Computed values

We ran r2SCAN meta-GGA on FeMnZr in Imma and found that its maximum atomic magnetic moment μ_max is 2.85 Bohr magnetons, its net magnetization is 0.92 T, its absolute value of the spin polarization at EF is 20 % and its FM stabilisation energy against the most favourable competing order is 55 meV per magnetic atom.
When BrCrY in P-3m1 is calculated with r²SCAN+rVV10, the maximum atomic magnetic moment μ_max is 2.79 Bohr magnetons, the net magnetization is 0.00 T, the absolute value of the spin polarization at EF is 0.0 % and the FM stabilisation energy against the most favourable competing order is -419 meV per magnetic atom.
We ran r²SCAN+rVV10 on O6Ru2Sr in P-31m and found that its maximum atomic magnetic moment μ_max is 1.40 Bohr magnetons, its net magnetization is 0.00 T and its FM stabilisation energy against the most favourable competing order is -209 meV per magnetic atom. In the lab, it shows an ordered moment of 1.471 μB (for Ru, 20 K, neutron powder diffraction).
When EuH2LuO4 in P21/m is calculated with r²SCAN+rVV10 (remark: the magnetic order is undecided), the maximum atomic magnetic moment μ_max is 5.94 Bohr magnetons, the net magnetization is 0.80 T and the FM stabilisation energy against the most favourable competing order is 0.0 meV per magnetic atom.
When MnTl3Zr5 in P63/mcm is calculated with r2SCAN meta-GGA, the maximum atomic magnetic moment μ_max is 4.19 Bohr magnetons, the net magnetization is 0.00 T, the absolute value of the spin polarization at EF is 0.0 % and the FM stabilisation energy against the most favourable competing order is -95 meV per magnetic atom.
We ran r2SCAN meta-GGA on CrMnFe4As2 in P21/m and found that its maximum atomic magnetic moment μ_max is 3.76 Bohr magnetons, its net magnetization is 0.00 T, its absolute value of the spin polarization at EF is 0.0 % and its FM stabilisation energy against the most favourable competing order is -65 meV per magnetic atom.
When GdScAl2 in Fm-3m is calculated with r2SCAN meta-GGA, the maximum atomic magnetic moment μ_max is 7.20 Bohr magnetons, the net magnetization is 0.00 T, the absolute value of the spin polarization at EF is 0.0 % and the FM stabilisation energy against the most favourable competing order is -22.2 meV per magnetic atom.
We ran r²SCAN+U on MnO4Os in I41md and found that its maximum atomic magnetic moment μ_max is 3.42 Bohr magnetons, its net magnetization is 0.00 T and its absolute value of the spin polarization at EF is 0.0 %.
We ran r²SCAN+rVV10 on FeO(OH)·2H2O in P21 and found that its maximum atomic magnetic moment μ_max is 3.63 Bohr magnetons, its net magnetization is 0.00 T and its FM stabilisation energy against the most favourable competing order is -273.1 meV per magnetic atom.
We ran r²SCAN+U on CoCuF6Li in P42nm and found that its maximum atomic magnetic moment μ_max is 3.08 Bohr magnetons, its net magnetization is 0.00 T and its FM stabilisation energy against the most favourable competing order is -17 meV per magnetic atom.
When AgCuMn2PbTe4 in Fmm2 is calculated with r2SCAN meta-GGA, the maximum atomic magnetic moment μ_max is 4.28 Bohr magnetons, the net magnetization is 0.00 T and the FM stabilisation energy against the most favourable competing order is -71.8 meV per magnetic atom.
When CrMn3N5P in P21 is calculated with r2SCAN meta-GGA, the maximum atomic magnetic moment μ_max is 3.76 Bohr magnetons, the net magnetization is 0.21 T and the FM stabilisation energy against the most favourable competing order is -219 meV per magnetic atom.